Simulation summary

formula, symmetry, system, method, remark, result, measured
MgLu2Al, Fm-3m, -, MACE-MPA-0 (machine-learned potential), -, K0 57 GPa, -
CuPt-ordered Ga0.5Al0.5As, "R3m, #160", under uniaxial strain of -0.75% in the [0001] direction, DFT (PBE), -, "strain-induced change in total energy 0.801 meV atom⁻¹; σ (uniaxial, tension positive) -0.919 GPa", -
YSc2In2N5, Immm, -1% biaxial strain in the (100) plane, DFT (PBE), -, computed electronic band gap 1.26 eV, -
Cd2ZnCl6, -, "2D form, cell parameters taken from Mg2ZnCl6", HSE06@PBE, -, computed electronic band gap 5.41 eV, -
SnSiGe2, P63mc, +0.8% biaxial strain in the (0001) plane, DFT (PBEsol), -, strain component in the direction normal to (0001) -0.313 %, -
platinum(IV) selenide (PtSe2), -, "2D form, +1% in-plane uniaxial strain perpendicular to the shortest lattice vector, other dimensions fixed", DFT (PBEsol), doubtful, electron effective mass 0.28 mₑ, -
trigonal HfTaNbC3, "P3m1, #156", -, DFT (PBE), -, computed electronic band gap 0.00 eV, -
Li2SrSiO4, P3121, +1.12% shear strain between [11-20] and [1-100], rigid-ion Morse (force field), -, strain-induced change in total energy 0.201 meV atom⁻¹; shear stress component 0.494 GPa, -
tetragonal ordered Al0.75In0.25N, "I4/mmm, #139", -, DFT-LDA, doubtful, electron effective mass 0.35 mₑ, -
monoclinic ZrWO5, "Pm, #6", -, DFT (PBEsol), -, V/N 13.7 A^3/atom, -
trigonal YGa2BN4, "P3m1, #156", -, DFT (r2SCAN), -, density ρ 5.286 g/cc; average distance from each atom to its closest neighbor 1.839 Å; lattice constant a 3.197 Å; lattice constant c 10.47 Å; average nearest-neighbor distance at the 4-coordinate Y site 2.150 Å, -
monoclinic ZrTiMo2Si8, "Pm, #6", -, DFT (r2SCAN), -, E_form -0.34 eV/atom, -
rock-salt LaSb, Fm-3m, -, DFT (PBEsol), -, mean carrier speed at the Fermi energy 5.980 10⁵ m/s, -
Zn2HfSiO6, R3, -, DFT (PBEsol), -, reciprocal of the direction-averaged inverse hole effective mass 2.901 mₑ, -
orthorhombic BaSnZr2O6, "Pmm2, #25", -, SevenNet-0 (machine-learned potential), -, V/N 15.4 A^3/atom, -
orthorhombic Sc7YN8, "Cmmm, #65", -, DFT-LDA, -, E_form -2.27 eV/atom, -
cubic titanium (Ti), "Fm-3m, #225", -, PET-OMat-S (machine-learned potential), -, V/N 17.2 A^3/atom, Ti (P63/mmc): volume = 17.66 Å³/atom (diffraction)
monoclinic GeSi2O6, "C2, #5", -2.4% biaxial (001) strain at constant perpendicular cell length, rigid-ion Morse (force field), -, strain-induced change in total energy 3.967 meV atom⁻¹; average in-plane stress (tensile positive) -2.042 GPa, -
Ga2AlAs3, Imm2, -0.8% uniaxial strain along [010], PET-OMat-S (machine-learned potential), without LO-TO splitting, ω_max(Γ) 348 cm^-1, -
PtZnO2, P4/nmm, -1.5% biaxial strain in the (001) plane, SCAN, -, computed min. direct gap 1.322 eV, -
aluminium arsenide (AlAs), -, under uniaxial strain of +1.5% in the [001] direction, PET-MAD-S 1.6 (machine-learned potential), -, "strain-induced change in total energy 1.218 meV atom⁻¹; σ (uniaxial, tension positive) 1.125 GPa", -
trigonal NbRuMo, "P3m1, #156", -, DFT (PBEsol), -, V/N 15.4 A^3/atom, -
VSnS4, -, "sheet, +1% uniaxial strain in its plane, at right angles to a shortest lattice vector", DFT (PBE), -, workfunction 5.93 eV, -
tetragonal GdFe4Al8, "I4/mmm, #139", -, DFT (r2SCAN), -, DOS near EF (about ±0.4 eV) 0.488 states/eV per atom; DOS spin polarization near EF -38.70 %; maximum spin magnetic moment on a single atom 6.969 Bohr magnetons, -
trigonal HfZrVTe6, "P3m1, #156", under uniaxial strain of +1.5% in the [1-100] direction, DFT-LDA, -, DOS near EF (about ±0.2 eV) 0.513 states/eV per atom; DOS spin polarization near EF 35.40 %; maximum spin magnetic moment on a single atom 1.198 Bohr magnetons, -
cubic Ba2ScSbS6, "Fm-3m, #225", -, DFT (PBEsol), -, DOS near EF (about ±0.2 eV) 0.281 states/eV per atom, -
rhombohedral ordered Si2.5Ge0.5C2, "R3m, #160", -, rev-vdW-DF2, -, E_form 0.45 eV/atom, -
trigonal ordered In0.75Ga0.25Se, "P3m1, #156", under uniaxial strain of +2% in the [11-20] direction, HSE06@PBE, -, computed min. direct gap 0.795 eV, -
trigonal Ti2MoN3, "P-3m1, #164", -, SevenNet-0 (machine-learned potential), without LO-TO splitting, ω_max(Γ) 486 cm^-1, -
Mn7CoCr4O16, C222, -, DFT (r2SCAN), -, maximum spin magnetic moment on a single atom 4.460 Bohr magnetons, -
cubic ordered Ge2.5Si0.5N4, "F-43m, #216", -3% biaxial (001) strain at constant perpendicular cell length, DFT (PBE), doubtful, reciprocal of the direction-averaged inverse hole effective mass 0.701 mₑ; strain-induced change in total energy 32.92 meV atom⁻¹, -
tetragonal Fe2PtNi, "P4mm, #99", "uniaxially strained by +3% along [001], zero transverse strain", DFT (PBEsol), -, computed electronic band gap 0.00 eV, -